Computed values

MgCsN$_3$O$_6$ (space group R3, #146)
functional: PBE0
calculated minimum vertical band gap: 5.521 eV

ScCuS$_2$ (space group I-42d, #122)
functional: WC
calculated minimum vertical band gap: 1.371 eV
observed: ScCuS2 (P3m1): smallest direct gap 2.3 eV (optical absorption)

rhombohedral perovskite AlBiO$_3$
functional: DFT (LDA)
calculated minimum vertical band gap: 2.730 eV

RbKAs2F8 (space group C2)
functional: DFT-HSE06
calculated minimum vertical band gap: 6.410 eV